Calculated properties

Calculations on cubic SnCaO3 with PET-OMAD-S (machine-learned potential) yield a volume of 13.0 Å^3/atom. Experiment gives it a volume of 12.28 Å³/atom (diffraction).

Calculations on Cd2Zn6S6TeSe (space group Pm) (+1% biaxial strain in the (100) plane) with GGA-PBEsol yield a volume of 22.3 Å^3/atom.